Calculated properties

## FeVO3 (R3c)
MACE-MPA-0 (machine-learned potential) results
remark: without LO-TO splitting
maximum zone-center phonon frequency (no LO-TO splitting): 537 1/cm

## molybdenum dioxide, 2D form, +4% in-plane biaxial strain
RPBE results
strain energy: 63.56 meV atom⁻¹
avg. in-plane σ$_{2D}$ (tension > 0): 10.20 N/m

## tetragonal S2 Te1 Zn3 (I-4m2), (001) in-plane biaxial strain of -3%
DFT-PBE results
calculated band-gap energy: 0.86 eV

## orthorhombic Ni1 Rb2 Te2 (Immm), ε_[010] = -2%, uniaxial
r2SCAN+rVV10 results
average volume per atom: 32.7 Å^3/atom

## wurtzite AlSb (P63mc), +4.5% shear strain between [11-20] and [0001]
DFT-PBE results
remark: without LO-TO splitting
maximum zone-center phonon frequency (no LO-TO splitting): 310 1/cm
experimental value: unstrained AlSb (F-43m): highest zone-centre phonon = 319 cm⁻¹ (infrared reststrahlen reflectivity)

## monoclinic Ge1 Ni1 Ru1 Si1 (Pm), lattice fixed to that of CoNiGeSi
DFT-PBEsol results
remark: doubtful
density of states N(E) averaged over approximately E$_{F}$ ± 0.2 eV: 0.223 states/eV per atom

## trigonal Se1 Te5 Zn6 (P3m1), ε_[1-100] = -1%, uniaxial
vdW-DF-cx results
average volume per atom: 27.3 Å^3/atom

## NbN (Fm-3m)
DFT-PBEsol results
formation energy per atom: -1.20 eV/atom
experimental value: NbN (hexagonal): formation enthalpy = -56.8 kcal/mol

## tetragonal Ba2 O6 Sn1 Ti1 (P4/mmm)
DFT-HSE06 results
calculated band-gap energy: 3.97 eV

## AlGaMgSe4 (R3m)
DFT-PBE results
softest optical mode frequency at q = 0 (negative if unstable): 33.92 1/cm

## AsSbSeTe2, sheet
PW91 results
remark: doubtful
electron affinity χ: 4.37 eV

## Cs6OCl4 (R-3c), +2% uniaxial strain along [0001]
DFT (LDA) results
conduction-band effective mass: 0.36 mₑ

## tetragonal Ga1 N4 Sr2 V1 (P4mm)
DFT-PBEsol results
calculated band-gap energy: 0.00 eV

## tetragonal ordered In$_{0.5}$Ga$_{0.5}$Te (I4/mcm), (001) in-plane biaxial strain of +1.2%
CHGNet 0.3.0 (machine-learned potential) results
strain energy: 0.398 meV atom⁻¹
average in-plane stress (tensile positive): 0.158 GPa

## trigonal Al1 As1 In1 P1 (P3m1), (0001) in-plane biaxial strain of -0.5%
DFT-PBEsol results
cell parameter a: 4.058 Å
lattice parameter c: 6.712 Å
D$_{calc}$: 4.296 g/cc
average nearest-neighbour interatomic distance: 2.431 Å
shortest center-to-vertex distance in the In coordination polyhedron: 2.517 Å
d$_{max}$ from In to its first coordination shell: 2.631 Å

## Ru7Pt3 (Amm2), -2.4% uniaxial strain along [001]
PET-MAD-S 1.6 (machine-learned potential) results
average volume per atom: 13.9 Å^3/atom

## sperrylite (platinum diarsenide)
DFT-PBE results
average volume per atom: 18.7 Å^3/atom
experimental value: volume = 17.70 Å³/atom (diffraction)

## trigonal S1 Se2 V2 (P-3m1), under an applied pressure of 2 GPa
PBE+D3(BJ) results
remark: doubtful: the run may have ended in a false, metastable or unconverged electronic or spin state
average volume per atom: 20.4 Å^3/atom

## rhombohedral Bi2 Ge1 Se2 Te2 (R-3m)
DFT-PBEsol results
average volume per atom: 27.5 Å^3/atom

## PbSiO4 (I-4m2), on the lattice of GeSiO4
DFT-PBEsol results
remark: without LO-TO splitting
maximum zone-center phonon frequency (no LO-TO splitting): 1087 1/cm

## trigonal Hf2 S1 Se2 Te1 (P3m1), under an applied pressure of 2 GPa
rev-vdW-DF2 results
average volume per atom: 24.2 Å^3/atom

## AlBN2 (P3m1)
GW (G₀W₀@PBEsol) results
calculated smallest direct gap: 6.351 eV

## monoclinic Al1 N8 Y7 (Cm)
DFT-r2SCAN results
reciprocal of the direction-averaged inverse hole effective mass: 0.488 mₑ

## ZnGeN2 (R-3m)
WC results
reciprocal of the direction-averaged inverse hole effective mass: 0.635 mₑ

## trigonal Hg1 Mn1 Se1 Te1 (P3m1)
DFT-PBEsol results
remark: not the ground state
D$_{calc}$: 6.487 g/cc
average nearest-neighbour interatomic distance: 2.578 Å
cell parameter a: 4.385 Å
lattice parameter c: 7.103 Å
mean bond length between the Mn site and its 4 nearest neighbours: 2.637 Å

## tetragonal Al2 La1 Lu1 O6 (I-42m), under an applied pressure of 6 GPa
HSE06@PBE results
calculated band-gap energy: 5.60 eV

## tetragonal As1 B1 Ga2 Sb2 (I-4m2)
DFT-PBEsol results
average volume per atom: 18.9 Å^3/atom

## cubic rubidium auride (Pm-3m), lattice fixed to that of CsAu
DFT-r2SCAN results
calculated smallest direct gap: 2.287 eV

## tetragonal C1 O4 Si1 (I4$_{1}$md), ε_[110] = -1.2%, uniaxial
DFT-PBEsol results
conduction-band effective mass: 0.48 mₑ

## Ta3As5 (Pmmm), at 12 GPa
DFT-r2SCAN results
average volume per atom: 15.9 Å^3/atom

## monoclinic sodium indium tungstate (P2)
vdW-DF results
remark: doubtful: it includes the strain energy of another functional's geometry
E$_{rel}$ (reference: P2/c ordering, 0% unlike pairs): 10.28 meV atom⁻¹

## Mo1 Se3 Te1 W1, 2D form
DFT-r2SCAN results
cell parameter a: 3.375 Å
b: 5.843 Å
average nearest-neighbour interatomic distance: 2.564 Å
z$_{max}$ − z$_{min}$ of the atomic positions: 3.531 Å